First-principles data

Formula  Space group  Theory  Remark  Result  expt.
orthorhombic Na2GeSeCl2  Pmn2_1  DFT-HSE06  -  calculated least direct gap 1.06 eV  -
RbKSiF6  F-43m  DFT-HSE06  -  calculated least direct gap 9.70 eV  -
trigonal Sn2(BO3)Br  P321  DFT-HSE06  -  calculated least direct gap 3.51 eV  -
orthorhombic NbOF3  Cmcm  DFT-HSE06  -  calculated least direct gap 4.04 eV  -
tetragonal SrTiO3  I4/mcm  DFT-HSE06  -  calculated least direct gap 3.39 eV  band gap 3.26 eV (perovskite, single crystal, 3 K, optical absorption)
CaGd2Al2O7  I4/mmm  DFT-r2SCAN  -  calculated least direct gap 3.80 eV  -
RbK(IO3)2  R3  DFT-HSE06  -  calculated least direct gap 4.06 eV  -
rhombohedral RbSmTe2  R-3m  r2SCAN+rVV10  4f levels left out  calculated least direct gap 2.33 eV  -
orthorhombic IrPS  Pmn2_1  DFT-HSE06  -  calculated least direct gap 2.44 eV  -
orthorhombic CsAgTe  Pmma  r2SCAN+rVV10  -  calculated least direct gap 1.78 eV  -
tetragonal Be2B2O5  I-42m  DFT-HSE06  -  calculated least direct gap 8.25 eV  -
tetragonal NaBaTeCl  P4/nmm  DFT-HSE06  -  calculated least direct gap 3.55 eV  -
MnGeTe2  I41/amd  DFT-HSE06  -  calculated least direct gap 0.79 eV  -
rhombohedral Pb3GeS4  R3m  DFT-HSE06  -  calculated least direct gap 0.69 eV; density 6.55 g/cm³; energy above competing phases 35 meV/atom  -
monoclinic Na3LuI6  C2  DFT-HSE06  -  calculated least direct gap 4.46 eV  -
cubic NaMgF3  Pm-3m  DFT-HSE06  -  calculated least direct gap 8.80 eV  -
spinel ZnAl2Se4  -  DFT-HSE06  -  calculated least direct gap 2.57 eV  ZnAl2Se4 (I-4): band gap 3.52 eV (13 K, optical energy gap)
orthorhombic SrBiO2I  Cmcm  DFT-HSE06  -  calculated least direct gap 4.29 eV; density 6.48 g/cm³  -
monoclinic TlPaOBr4  C2/m  DFT-HSE06  -  calculated least direct gap 3.50 eV  -
triclinic ordered Cs0.5K0.5MoS3  P1  DFT-HSE06  -  calculated least direct gap 2.30 eV  -
KCuSe  P63/mmc  DFT-HSE06  -  calculated least direct gap 1.42 eV  -
BaGe(BO3)2  R-3  DFT-HSE06  -  calculated least direct gap 6.40 eV  -
trigonal W3P2Se6F6  P321  DFT-HSE06  -  calculated least direct gap 2.08 eV  -
triclinic MgP2H2F10  P-1  DFT-HSE06  -  calculated least direct gap 9.60 eV  -